Relaxed structures from a DFT study of Pd on Ge's site in GeSe (Pnma)

They can include metastable forms and reference structures, such as a clean host or a free molecule. Learned potentials proposed many of the starting structures, and made any amorphous part.

A periodic cell (Ge47PdSe48), relaxed in r2SCAN+rVV10:
96
Lattice="-10.9665 0 9.0978 10.9665 0 9.0978 0 11.3908 9.0978" pbc="T T T"
Se -1.302 0.949 2.314
Ge -1.227 2.926 4.016
Se 3.851 0.961 4.419
Ge 1.385 0.957 5.043
Ge 1.396 4.78 5.07
Ge -4.072 0.944 6.259
Se 1.65 2.852 6.75
Se 1.652 6.668 6.798
Se -1.589 0.947 6.875
Se -1.595 4.732 6.871
Ge 4.155 2.849 7.302
Ge -1.37 2.841 8.587
Ge -1.34 6.64 8.565
Se 3.92 0.952 9.013
Se 3.913 4.734 9.02
Se 7.187 2.834 9.111
Se -3.847 6.644 9.128
Se -3.884 2.83 9.159
Se -7.621 0.957 9.365
Ge 1.428 0.955 9.597
Ge 1.414 4.696 9.608
Ge 1.355 8.426 9.653
Pd -9.866 0.957 10.404
Ge 7.062 0.946 10.787
Ge -4.118 4.747 10.846
Ge 6.848 4.732 10.812
Ge -4.106 8.553 10.823
Ge -4.098 0.948 10.892
Se 1.671 2.825 11.323
Se 1.657 6.541 11.341
Se -1.594 0.945 11.415
Se -9.407 3.144 11.431
Se -1.607 4.736 11.397
Se -1.598 8.521 11.388
Se 1.567 10.164 11.431
Ge -6.897 2.911 11.848
Ge 4.164 2.823 11.932
Ge 4.167 6.595 11.947
Ge -6.805 6.71 11.94
Ge 4.084 10.401 11.859
Ge -1.354 2.848 13.116
Ge -1.328 6.63 13.098
Ge -1.228 10.367 13.12
Se 7.208 2.814 13.634
Se -7.065 4.799 13.624
Se 3.9 8.503 13.627
Se -3.758 10.469 13.622
Se 3.875 0.956 13.655
Se -3.859 2.861 13.664
Se 3.89 4.691 13.653
Se 7.123 6.624 13.692
Se -3.838 6.662 13.679
Se -7.064 8.608 13.662
Ge 1.357 0.953 14.191
Ge 1.373 4.735 14.187
Ge 1.39 8.522 14.168
Ge -4.107 8.584 15.346
Ge -4.136 0.95 15.359
Ge 6.881 4.698 15.367
Ge -4.098 4.753 15.382
Ge 6.864 8.533 15.392
Se -1.622 0.943 15.896
Se 1.561 2.846 15.912
Se -1.586 4.764 15.922
Se 1.635 6.627 15.893
Se 9.38 8.525 15.93
Se 1.638 10.448 15.85
Se -1.619 8.561 15.966
Ge 4.14 6.632 16.424
Ge -6.809 6.667 16.433
Ge 4.143 10.448 16.391
Ge 3.971 2.719 16.693
Ge -7.005 10.585 16.691
Ge -1.26 2.841 17.593
Ge 9.702 10.443 17.602
Ge -1.354 6.65 17.655
Ge -1.378 10.443 17.687
Se 3.91 8.563 18.106
Se 3.857 4.774 18.186
Se -3.865 6.638 18.211
Se -7.105 8.527 18.187
Se -3.895 10.458 18.249
Se 7.186 10.451 18.214
Ge 1.351 4.877 18.744
Ge 1.414 8.609 18.704
Ge -4.131 8.536 19.931
Se 1.649 6.76 20.434
Se 1.673 10.477 20.42
Se -1.611 4.773 20.484
Se -1.618 8.546 20.489
Ge 4.166 10.477 21.034
Ge -1.338 6.659 22.195
Ge -1.355 10.429 22.21
Se -3.863 10.426 22.766
Ge 1.383 8.562 23.291
Se 1.551 10.455 25.017

A periodic cell (Ge23PdSe24), relaxed in r2SCAN+rVV10 with forces of up to 0.14 eV/Å left:
48
Lattice="0 -3.7969 -9.0978 0 -11.3908 0 -10.9665 0 -4.5489" pbc="T T T"
Ge -9.739 -10.477 -13.056
Ge -9.788 -6.673 -12.986
Pd -10.436 -14.284 -12.663
Se -9.344 -8.597 -11.418
Se -9.453 -12.248 -11.314
Se -9.419 -4.935 -11.231
Ge -6.948 -12.363 -10.948
Ge -6.801 -8.549 -10.875
Ge -6.908 -4.759 -10.949
Se -7.085 -10.466 -9.2
Se -7.034 -6.679 -9.157
Se -7.123 -2.867 -9.239
Se -3.493 -12.4 -9.04
Se -3.686 -8.589 -9.017
Se -3.422 -4.779 -9.022
Ge -9.531 -6.656 -8.777
Ge -9.576 -10.46 -8.746
Ge -9.589 -2.921 -8.729
Ge -3.976 -2.906 -7.466
Ge -4.104 -10.539 -7.393
Ge -4.077 -6.658 -7.391
Se -9.368 -12.391 -7.061
Se -9.363 -8.562 -7.012
Se -9.305 -4.797 -7.035
Se -1.566 -2.873 -6.663
Se -1.694 -10.426 -6.627
Se -1.684 -6.699 -6.616
Ge -6.899 -4.761 -6.303
Ge -7.102 -12.22 -6.065
Ge -7.092 -8.736 -6.054
Ge -1.303 -12.303 -4.974
Ge -1.448 -8.562 -4.881
Ge -1.314 -4.831 -4.923
Se -7.283 -6.646 -4.6
Se -7.343 -2.883 -4.607
Se -3.792 -12.423 -4.455
Se -8.032 -10.502 -4.423
Se -3.933 -8.597 -4.41
Se -3.797 -4.771 -4.414
Ge -4.097 -10.548 -2.717
Ge -4.12 -6.697 -2.713
Ge -4.027 -2.885 -2.704
Se -1.573 -10.446 -2.342
Se -1.602 -6.673 -2.211
Se -1.511 -2.867 -2.185
Ge -0.954 -8.661 -0.604
Ge -0.876 -0.82 -0.636
Ge -1.204 -4.784 -0.529

A periodic cell (Ge23PdSe24), relaxed in r2SCAN+rVV10:
48
Lattice="0 -3.7969 -9.0978 0 -11.3908 0 -10.9665 0 -4.5489" pbc="T T T"
Ge -9.647 -10.478 -13.056
Ge -9.664 -6.664 -13.002
Pd -10.393 -14.268 -12.676
Se -9.268 -8.591 -11.417
Se -9.396 -12.26 -11.316
Se -9.348 -4.92 -11.248
Ge -6.89 -12.368 -10.95
Ge -6.74 -8.548 -10.859
Ge -6.852 -4.744 -10.929
Se -7.05 -10.47 -9.203
Se -7.085 -2.856 -9.232
Se -3.458 -12.413 -9.058
Se -6.988 -6.669 -9.15
Se -3.649 -8.601 -9.038
Se -3.436 -4.781 -9.033
Ge -9.477 -6.639 -8.761
Ge -9.531 -10.458 -8.718
Ge -9.539 -2.912 -8.713
Ge -3.965 -2.899 -7.472
Ge -4.059 -10.55 -7.416
Ge -4.041 -6.677 -7.4
Se -9.319 -12.39 -7.051
Se -9.31 -8.555 -6.992
Se -9.241 -4.779 -7.017
Se -1.64 -10.435 -6.657
Se -1.618 -6.693 -6.663
Se -1.531 -2.866 -6.686
Ge -6.821 -4.742 -6.296
Ge -7.033 -12.173 -6.075
Ge -7.02 -8.731 -6.056
Ge -1.235 -12.301 -4.99
Ge -1.243 -4.835 -4.956
Ge -1.359 -8.561 -4.936
Se -7.2 -6.638 -4.6
Se -7.227 -2.844 -4.607
Se -3.717 -12.421 -4.489
Se -7.974 -10.481 -4.426
Se -3.842 -8.602 -4.438
Se -3.701 -4.771 -4.428
Ge -4.055 -10.534 -2.765
Ge -4.06 -6.71 -2.745
Ge -3.984 -2.88 -2.736
Se -1.543 -10.457 -2.337
Se -1.558 -6.688 -2.202
Se -1.472 -2.85 -2.172
Ge -0.917 -8.682 -0.598
Ge -0.914 -0.824 -0.613
Ge -1.168 -4.787 -0.532

A periodic cell (Ge23PdSe24, charge -2), relaxed in r2SCAN+rVV10 with forces of up to 0.29 eV/Å left:
48
Lattice="0 -3.7969 -9.0978 0 -11.3908 0 -10.9665 0 -4.5489" pbc="T T T"
Ge -9.644 -10.52 -13.042
Ge -9.628 -6.588 -12.891
Se -9.346 -12.274 -11.276
Se -9.165 -8.479 -11.274
Se -9.288 -4.696 -11.341
Ge -6.89 -12.316 -10.893
Ge -6.853 -4.685 -10.886
Ge -6.706 -8.471 -10.738
Se -7.085 -2.806 -9.177
Se -6.996 -10.433 -9.114
Se -6.937 -6.57 -9.055
Se -3.664 -8.655 -8.968
Se -3.648 -4.869 -8.984
Se -3.77 -12.472 -8.943
Ge -9.443 -6.573 -8.804
Ge -9.492 -10.46 -8.732
Ge -9.553 -2.835 -8.638
Ge -4.092 -10.555 -7.299
Ge -4.028 -6.767 -7.3
Ge -4.081 -3.008 -7.292
Se -9.276 -12.33 -6.979
Se -9.179 -8.532 -7.033
Se -9.253 -4.73 -6.963
Se -1.627 -10.556 -6.644
Se -1.572 -6.749 -6.627
Se -1.618 -2.945 -6.643
Ge -6.865 -12.238 -6.189
Ge -6.751 -8.574 -6.212
Ge -6.848 -4.684 -6.224
Ge -1.264 -4.828 -4.962
Ge -1.356 -12.448 -4.947
Ge -1.333 -8.672 -4.925
Pd -9.967 -9.124 -4.668
Se -7.48 -10.399 -4.613
Se -7.167 -6.603 -4.578
Se -7.205 -2.799 -4.553
Se -3.878 -12.482 -4.507
Se -3.851 -8.639 -4.478
Se -3.769 -4.871 -4.422
Ge -4.287 -10.578 -2.829
Ge -4.132 -2.973 -2.759
Ge -4.131 -6.772 -2.746
Se -1.763 -10.555 -2.262
Se -1.617 -6.762 -2.155
Se -1.611 -2.922 -2.177
Ge -1.176 -0.985 -0.56
Ge -1.268 -8.731 -0.541
Ge -1.162 -4.838 -0.501

A periodic cell (Ge23PdSe24, charge -3, atomic moments summing to 0.6 μB), relaxed in r2SCAN+rVV10 with forces of up to 0.15 eV/Å left:
48
Lattice="0 -3.7969 -9.0978 0 -11.3908 0 -10.9665 0 -4.5489" pbc="T T T"
Ge -9.975 -6.483 -12.953
Ge -9.665 -10.391 -12.916
Se -9.331 -12.236 -11.275
Se -9.36 -4.703 -11.317
Se -9.178 -8.487 -11.247
Ge -6.86 -12.299 -10.868
Ge -6.902 -4.692 -10.942
Ge -6.679 -8.49 -10.755
Se -7.153 -2.811 -9.186
Se -6.957 -10.43 -9.085
Se -6.936 -6.559 -9.112
Se -3.666 -12.478 -8.973
Ge -9.492 -10.255 -8.96
Se -3.681 -8.635 -9.026
Se -3.315 -4.823 -8.983
Ge -9.45 -6.579 -8.872
Ge -9.659 -2.865 -8.703
Ge -4.042 -10.536 -7.352
Ge -3.997 -6.649 -7.401
Ge -4.071 -3.079 -7.382
Se -9.358 -12.234 -7.106
Se -9.279 -8.467 -7.106
Se -9.35 -4.736 -7.023
Se -1.633 -10.533 -6.628
Se -1.599 -6.746 -6.591
Se -1.671 -2.932 -6.541
Ge -6.885 -8.541 -6.297
Ge -6.986 -12.208 -6.191
Ge -6.953 -4.628 -6.248
Ge -1.461 -12.431 -4.902
Ge -1.454 -8.658 -4.858
Ge -1.432 -4.801 -4.81
Se -7.597 -10.336 -4.629
Se -7.25 -6.589 -4.626
Se -7.473 -2.751 -4.607
Se -3.964 -12.448 -4.469
Se -3.984 -8.656 -4.521
Se -3.944 -4.884 -4.512
Pd -10.121 -9.646 -4.394
Ge -4.221 -10.576 -2.756
Ge -4.218 -6.779 -2.816
Ge -4.1 -2.985 -2.759
Se -1.715 -10.529 -2.355
Se -1.696 -6.774 -2.284
Se -1.653 -2.946 -2.318
Ge -1.243 -8.765 -0.659
Ge -1.248 -4.792 -0.698
Ge -0.041 -0.36 -0.59

A periodic cell (Ge23PdSe24, charge -1, atomic moments summing to 0.8 μB), relaxed in r2SCAN+rVV10 with forces of up to 0.16 eV/Å left:
48
Lattice="0 -3.7969 -9.0978 0 -11.3908 0 -10.9665 0 -4.5489" pbc="T T T"
Ge -9.638 -10.424 -13.066
Ge -9.676 -6.555 -12.943
Se -9.45 -12.252 -11.347
Se -9.212 -8.469 -11.345
Se -9.327 -4.711 -11.324
Ge -6.96 -12.324 -10.942
Ge -6.88 -4.682 -10.863
Ge -6.744 -8.473 -10.779
Ge -1.274 -8.572 -9.573
Ge -1.263 -4.763 -9.6
Se -7.08 -10.439 -9.174
Se -7.139 -2.772 -9.185
Se -7.005 -6.579 -9.075
Se -3.741 -12.423 -8.98
Se -3.772 -8.614 -9.014
Se -3.753 -4.815 -9.011
Ge -9.517 -6.494 -8.844
Ge -9.57 -10.438 -8.738
Ge -9.614 -2.805 -8.662
Ge -4.137 -10.514 -7.333
Ge -4.131 -6.723 -7.34
Ge -4.141 -2.952 -7.316
Se -9.269 -8.538 -7.053
Se -9.365 -12.302 -6.987
Se -9.31 -4.7 -7
Se -1.664 -10.501 -6.72
Se -1.65 -6.699 -6.696
Se -1.67 -2.906 -6.702
Ge -6.822 -8.534 -6.252
Ge -6.891 -4.641 -6.267
Ge -6.975 -12.186 -6.229
Ge -1.358 -12.397 -5.033
Ge -1.343 -8.606 -5.019
Ge -1.309 -4.785 -5.025
Pd -9.92 -9.163 -4.674
Se -7.568 -10.326 -4.608
Se -7.181 -6.566 -4.618
Se -7.245 -2.745 -4.593
Se -3.865 -12.418 -4.505
Se -3.843 -8.612 -4.495
Se -3.794 -4.828 -4.445
Ge -4.232 -10.522 -2.823
Ge -4.138 -6.738 -2.777
Ge -4.158 -2.92 -2.786
Se -1.734 -10.508 -2.229
Se -1.631 -6.706 -2.159
Se -1.66 -2.88 -2.161
Ge -1.303 -8.655 -0.586

A periodic cell (Ge47PdSe48, charge -1, atomic moments summing to 0.8 μB), relaxed in r2SCAN+rVV10:
96
Lattice="-10.9665 0 9.0978 10.9665 0 9.0978 0 11.3908 9.0978" pbc="T T T"
Se -1.641 0.924 2.319
Ge -1.347 2.838 3.988
Se 3.846 0.99 4.454
Ge 1.365 0.988 5.006
Ge 1.353 4.804 5.05
Ge -4.155 0.959 6.265
Se 1.608 2.885 6.743
Se -1.654 0.958 6.85
Se 1.606 6.695 6.78
Se -1.641 4.75 6.857
Ge 4.095 2.893 7.298
Ge -1.387 2.851 8.548
Ge -1.359 6.652 8.556
Se 3.857 0.973 8.991
Se 3.852 4.779 9.026
Se -7.448 1.066 9.06
Se -3.897 2.849 9.127
Se -3.867 6.651 9.109
Se 7.191 2.818 9.152
Ge 1.368 0.968 9.577
Ge 1.358 4.778 9.609
Ge 1.298 8.646 9.744
Ge -4.171 0.947 10.834
Ge 6.847 4.735 10.807
Ge -4.18 4.763 10.817
Ge -4.153 8.542 10.81
Ge 6.845 0.933 10.853
Se 1.617 2.855 11.284
Se 1.616 6.63 11.342
Se -1.655 0.952 11.375
Se -9.497 2.945 11.421
Se -1.663 4.751 11.381
Se -1.654 8.534 11.408
Se 1.538 10.465 11.404
Ge -7.004 2.886 11.82
Ge 3.976 10.468 11.818
Ge 4.116 2.866 11.861
Ge -6.856 6.707 11.923
Ge 4.12 6.654 11.888
Ge -1.367 2.848 13.076
Ge -1.35 6.636 13.091
Ge -1.345 10.433 13.113
Se 3.877 0.946 13.545
Se 3.835 4.743 13.577
Se -7.123 4.787 13.592
Se 3.893 8.547 13.586
Se -7.098 8.605 13.628
Se -3.864 2.856 13.652
Se 7.101 2.86 13.665
Se -3.841 6.62 13.722
Se 7.124 6.647 13.657
Se -3.858 10.429 13.689
Ge 1.388 8.607 14.023
Ge 1.383 0.911 14.084
Ge 1.321 4.813 14.116
Ge -4.175 0.939 15.325
Ge -4.083 4.708 15.409
Ge 6.828 4.756 15.362
Ge -4.14 8.535 15.404
Ge 6.834 8.545 15.352
Se 1.756 2.816 15.733
Se 1.605 6.668 15.812
Se 1.607 10.467 15.791
Se -1.668 0.913 15.888
Se 9.333 8.55 15.947
Se -1.552 4.696 15.976
Se -1.639 8.54 15.964
Ge 4.081 6.653 16.392
Ge 4.091 10.46 16.374
Ge 4.278 2.842 16.54
Ge -6.881 6.733 16.462
Ge -6.923 10.572 16.534
Ge -1.273 2.743 17.578
Ge 9.63 10.437 17.646
Ge -1.325 6.642 17.669
Ge -1.393 10.449 17.653
Pd 1.132 2.219 18.091
Se 3.84 8.566 18.084
Se 3.859 4.801 18.151
Se -3.85 6.63 18.196
Se -7.164 8.612 18.186
Se 7.117 10.444 18.228
Se -3.906 10.456 18.211
Ge 1.357 8.568 18.714
Ge 1.349 4.76 18.753
Ge -4.173 8.532 19.892
Se 1.641 10.477 20.384
Se -1.628 4.742 20.47
Se 1.637 6.764 20.465
Se -1.656 8.55 20.457
Ge 4.148 10.442 20.965
Ge -1.335 6.652 22.156
Ge -1.361 10.44 22.165
Se -3.863 10.435 22.733
Ge 1.358 8.573 23.256
Se 1.588 10.478 24.945

A periodic cell (Ge23PdSe24, charge +1, atomic moments summing to 0.8 μB), relaxed in r2SCAN+rVV10 with forces of up to 0.14 eV/Å left:
48
Lattice="0 -3.7969 -9.0978 0 -11.3908 0 -10.9665 0 -4.5489" pbc="T T T"
Ge -9.807 -10.443 -13.005
Ge -9.833 -6.629 -12.995
Pd -10.413 -14.217 -12.704
Se -9.382 -8.532 -11.377
Se -9.452 -12.247 -11.277
Se -9.476 -4.82 -11.274
Ge -6.913 -12.324 -10.974
Ge -6.83 -8.491 -10.955
Ge -6.922 -4.651 -11.022
Se -7.023 -10.413 -9.251
Se -7.01 -6.582 -9.267
Se -7.085 -2.82 -9.251
Se -3.507 -12.423 -9.024
Se -3.667 -8.614 -9.034
Se -3.465 -4.8 -9.031
Ge -9.483 -10.425 -8.778
Ge -9.472 -6.595 -8.77
Ge -9.543 -2.87 -8.718
Ge -4.102 -10.538 -7.395
Ge -4.106 -6.696 -7.414
Ge -4.005 -2.935 -7.446
Se -9.332 -12.334 -7.071
Se -9.295 -8.521 -7.08
Se -9.254 -4.753 -7.027
Se -1.582 -2.886 -6.664
Se -1.69 -10.452 -6.645
Se -1.704 -6.706 -6.644
Ge -6.871 -4.721 -6.237
Ge -7.063 -12.191 -6.069
Ge -7.028 -8.662 -6.047
Ge -1.313 -12.326 -4.973
Ge -1.285 -4.842 -4.956
Ge -1.399 -8.573 -4.935
Se -7.343 -6.615 -4.56
Se -7.375 -2.827 -4.574
Se -3.792 -12.449 -4.466
Se -7.981 -10.43 -4.455
Se -3.872 -8.61 -4.41
Se -3.758 -4.804 -4.379
Ge -4.091 -10.565 -2.744
Ge -4.07 -6.737 -2.688
Ge -4.013 -2.905 -2.7
Se -1.56 -10.49 -2.337
Se -1.486 -2.886 -2.179
Se -1.543 -6.71 -2.144
Ge -1.032 -8.713 -0.606
Ge -0.947 -0.882 -0.63
Ge -1.177 -4.782 -0.49

A periodic cell (Ge47PdSe48, charge +1, atomic moments summing to 0.8 μB), relaxed in r2SCAN+rVV10:
96
Lattice="-10.9665 0 9.0978 10.9665 0 9.0978 0 11.3908 9.0978" pbc="T T T"
Se -1.541 0.938 2.349
Ge -1.307 2.921 4.039
Se 3.835 0.961 4.435
Ge 1.349 0.954 5.044
Ge 1.387 4.748 5.014
Ge -4.126 0.935 6.248
Se 1.618 2.86 6.73
Se 1.616 6.658 6.718
Se -1.637 0.944 6.839
Se -1.637 4.749 6.841
Ge 4.123 2.866 7.263
Ge -1.409 2.845 8.549
Ge -1.373 6.653 8.541
Se 3.918 0.95 8.971
Se 3.886 4.761 8.981
Se -3.922 2.83 9.096
Se 7.301 2.808 9.102
Se -3.875 6.661 9.077
Se -7.941 0.962 9.166
Ge 1.414 0.956 9.534
Ge 1.381 4.742 9.544
Ge 1.308 8.539 9.634
Pd -10.364 0.96 10.052
Ge 6.906 0.939 10.741
Ge -4.116 0.938 10.822
Ge 6.843 4.705 10.77
Ge -4.153 4.751 10.786
Ge -4.118 8.559 10.782
Se 1.641 2.853 11.249
Se -1.615 0.939 11.339
Se -1.641 4.74 11.33
Se 1.619 6.622 11.279
Se -9.498 2.971 11.424
Se -1.626 8.515 11.373
Se 1.48 10.361 11.411
Ge -6.959 2.843 11.801
Ge 4.019 10.48 11.793
Ge 4.133 2.845 11.851
Ge 4.129 6.647 11.854
Ge -6.833 6.671 11.86
Ge -1.368 2.846 13.033
Ge -1.332 6.607 13.059
Ge -1.294 10.341 13.134
Se -7.088 4.757 13.549
Se 3.849 8.558 13.531
Se 3.84 0.953 13.561
Se 7.139 2.827 13.631
Se -3.878 2.858 13.59
Se 3.859 4.737 13.557
Se -7.096 8.571 13.564
Se -3.815 10.44 13.625
Se -3.836 6.616 13.674
Se 7.121 6.648 13.671
Ge 1.321 0.947 14.035
Ge 1.343 4.785 14.056
Ge 1.345 8.54 14.134
Ge -4.196 0.946 15.262
Ge -4.127 8.539 15.338
Ge -4.104 4.7 15.361
Ge 6.839 4.73 15.35
Ge 6.854 8.563 15.361
Se 1.51 2.87 15.735
Se -1.654 0.94 15.788
Se 1.606 6.628 15.823
Se 1.617 10.444 15.837
Se -1.57 4.699 15.942
Se -1.639 8.523 15.942
Se 9.383 8.572 15.929
Ge 4.098 6.608 16.38
Ge -6.855 6.689 16.389
Ge 4.127 10.432 16.357
Ge 3.866 2.699 16.593
Ge -7.105 10.609 16.594
Ge -1.162 2.715 17.516
Ge 9.771 10.543 17.519
Ge -1.367 6.621 17.646
Ge -1.398 10.433 17.644
Se 3.792 4.732 18.129
Se 3.886 8.538 18.072
Se -7.169 8.575 18.133
Se -3.874 6.61 18.167
Se -3.915 10.441 18.188
Se 7.267 10.457 18.195
Ge 1.386 8.564 18.642
Ge 1.304 4.774 18.73
Ge -4.16 8.517 19.874
Se 1.64 10.454 20.345
Se 1.619 6.69 20.376
Se -1.65 8.522 20.428
Se -1.639 4.757 20.477
Ge 4.131 10.46 20.949
Ge -1.369 10.419 22.126
Ge -1.343 6.66 22.161
Se -3.877 10.418 22.695
Ge 1.351 8.503 23.159
Se 1.503 10.42 24.841

A periodic cell (Ge23PdSe24, charge -2), relaxed in r2SCAN+rVV10 with forces of up to 0.25 eV/Å left:
48
Lattice="0 -3.7969 -9.0978 0 -11.3908 0 -10.9665 0 -4.5489" pbc="T T T"
Ge -9.676 -10.46 -13.081
Ge -9.658 -6.561 -12.929
Se -9.338 -4.673 -11.366
Se -9.408 -12.229 -11.316
Se -9.209 -8.442 -11.298
Ge -6.948 -12.286 -10.927
Ge -6.901 -4.65 -10.916
Ge -6.749 -8.446 -10.761
Ge -1.299 -12.464 -9.62
Ge -1.26 -8.59 -9.586
Se -7.143 -2.77 -9.209
Se -7.068 -10.412 -9.143
Se -6.996 -6.541 -9.086
Se -3.853 -12.436 -8.994
Se -3.768 -8.619 -9.009
Se -3.732 -4.82 -9.02
Ge -9.502 -6.532 -8.837
Ge -9.557 -10.443 -8.735
Ge -9.606 -2.803 -8.651
Ge -4.185 -10.535 -7.345
Ge -4.128 -6.724 -7.345
Ge -4.162 -2.95 -7.334
Se -9.229 -8.502 -7.06
Se -9.319 -12.308 -6.984
Se -9.294 -4.701 -6.987
Se -1.695 -10.508 -6.71
Se -1.65 -6.708 -6.694
Se -1.68 -2.905 -6.702
Ge -6.883 -4.652 -6.255
Ge -6.899 -12.212 -6.21
Ge -6.802 -8.555 -6.232
Ge -1.364 -12.401 -5.03
Ge -1.361 -8.619 -5.007
Ge -1.301 -4.789 -5.027
Pd -9.97 -9.065 -4.706
Se -7.515 -10.381 -4.633
Se -7.197 -6.568 -4.609
Se -7.226 -2.772 -4.571
Se -3.875 -12.435 -4.517
Se -3.86 -8.61 -4.488
Se -3.793 -4.83 -4.444
Ge -4.258 -10.539 -2.832
Ge -4.14 -6.737 -2.765
Ge -4.162 -2.929 -2.787
Se -1.754 -10.507 -2.252
Se -1.642 -6.709 -2.159
Se -1.656 -2.89 -2.177
Ge -1.251 -0.956 -0.549

A periodic cell (Ge47PdSe48, charge -2), relaxed in r2SCAN+rVV10:
96
Lattice="-10.9665 0 9.0978 10.9665 0 9.0978 0 11.3908 9.0978" pbc="T T T"
Se -1.638 0.952 2.294
Ge -1.317 2.851 3.966
Se 3.876 0.987 4.467
Ge 1.391 0.992 5.005
Ge 1.387 4.797 5.034
Ge -4.132 0.967 6.268
Se 1.634 2.882 6.742
Se 1.621 6.704 6.776
Se -1.624 0.969 6.856
Se -1.612 4.763 6.852
Ge 4.14 2.888 7.33
Ge -1.344 2.866 8.548
Ge -1.34 6.662 8.555
Se 3.86 0.962 9.009
Se 3.851 4.787 9.035
Se -7.217 1.019 9.078
Se 7.04 2.829 9.131
Se -3.859 2.87 9.124
Se -3.856 6.663 9.109
Ge 1.37 0.966 9.587
Ge 1.355 4.781 9.605
Ge 1.34 8.657 9.727
Ge -4.2 0.945 10.794
Ge 6.82 0.954 10.827
Ge 6.807 4.73 10.789
Ge -4.154 4.774 10.825
Ge -4.135 8.561 10.809
Se 1.626 2.86 11.288
Se 1.62 6.633 11.338
Se -1.653 0.955 11.372
Se -9.46 2.939 11.446
Se -1.631 4.761 11.386
Se -1.63 8.553 11.398
Se 1.552 10.474 11.387
Ge -6.98 2.9 11.842
Ge 3.992 10.465 11.825
Ge 4.133 2.875 11.854
Ge -6.857 6.728 11.941
Ge 4.126 6.655 11.883
Ge -1.348 2.844 13.076
Ge -1.333 6.651 13.095
Ge -1.331 10.459 13.093
Se 3.907 0.971 13.554
Se 3.859 4.747 13.572
Se -7.08 4.806 13.622
Se 3.899 8.542 13.593
Se -3.844 2.861 13.661
Se 7.121 2.864 13.666
Se -3.825 6.63 13.717
Se 7.126 6.653 13.652
Se -7.062 8.628 13.655
Se -3.847 10.439 13.687
Ge 1.413 0.919 14.144
Ge 1.349 4.782 14.148
Ge 1.395 8.591 14.053
Ge -4.115 0.944 15.341
Ge -4.028 4.715 15.426
Ge 6.844 4.761 15.363
Ge -4.113 8.543 15.404
Ge 6.849 8.549 15.352
Se 1.84 2.822 15.773
Se 1.621 6.663 15.833
Se 1.614 10.463 15.807
Se -1.615 0.923 15.882
Se 9.357 8.551 15.936
Se -1.517 4.711 15.959
Se -1.603 8.551 15.957
Ge 4.101 6.636 16.425
Ge 4.099 10.451 16.392
Ge -6.866 6.732 16.462
Ge -6.791 10.563 16.543
Ge 4.38 2.821 16.575
Ge 9.648 10.452 17.625
Ge -1.247 2.757 17.664
Ge -1.3 6.633 17.656
Ge -1.349 10.454 17.656
Pd 1.121 2.296 18.074
Se 3.862 8.56 18.109
Se 3.888 4.787 18.181
Se -3.841 6.625 18.178
Se -7.11 8.607 18.197
Se -3.863 10.442 18.194
Se 7.125 10.452 18.211
Ge 1.345 4.723 18.746
Ge 1.371 8.557 18.766
Ge -4.145 8.524 19.881
Se 1.649 10.492 20.41
Se -1.637 4.741 20.454
Se 1.64 6.791 20.535
Se -1.629 8.551 20.457
Ge 4.168 10.46 20.984
Ge -1.327 6.644 22.146
Ge -1.35 10.453 22.171
Se -3.856 10.435 22.731
Ge 1.39 8.613 23.279
Se 1.664 10.502 25.004

A periodic cell (Ge23PdSe24, charge +2), relaxed in HSE06:
48
Lattice="0 -3.7969 -9.0978 0 -11.3908 0 -10.9665 0 -4.5489" pbc="T T T"
Ge -9.904 -10.392 -12.96
Ge -9.903 -6.606 -12.962
Pd -10.414 -14.147 -12.653
Se -9.395 -8.497 -11.333
Se -9.53 -4.76 -11.273
Se -9.482 -12.184 -11.224
Ge -6.982 -4.577 -11.071
Ge -6.922 -12.28 -11.041
Ge -6.849 -8.435 -11.034
Se -7.002 -6.513 -9.356
Se -6.939 -10.354 -9.321
Se -7.101 -2.753 -9.301
Se -3.646 -8.613 -9.055
Se -3.509 -12.436 -9.025
Se -3.52 -4.804 -9.043
Ge -9.355 -10.422 -8.839
Ge -9.443 -6.559 -8.831
Ge -9.549 -2.829 -8.734
Ge -4.084 -10.531 -7.413
Ge -4.107 -6.71 -7.431
Ge -4.01 -2.935 -7.437
Se -9.317 -8.51 -7.187
Se -9.37 -12.261 -7.106
Se -9.272 -4.722 -7.068
Se -1.668 -10.47 -6.682
Se -1.694 -6.711 -6.68
Se -1.578 -2.882 -6.676
Ge -6.899 -4.693 -6.228
Ge -7.108 -12.128 -6.055
Ge -7.064 -8.643 -6.043
Ge -1.306 -12.329 -4.98
Ge -1.333 -8.588 -4.995
Ge -1.253 -4.854 -4.986
Se -7.472 -6.587 -4.594
Se -7.471 -2.771 -4.585
Se -3.773 -12.466 -4.501
Se -8.062 -10.348 -4.438
Se -3.789 -8.631 -4.433
Se -3.711 -4.828 -4.391
Ge -4.092 -10.575 -2.793
Ge -4.038 -6.762 -2.722
Ge -4.028 -2.925 -2.742
Se -1.594 -10.514 -2.324
Se -1.526 -2.884 -2.189
Se -1.543 -6.733 -2.118
Ge -1.098 -8.746 -0.604
Ge -1.075 -0.913 -0.616
Ge -1.198 -4.778 -0.512
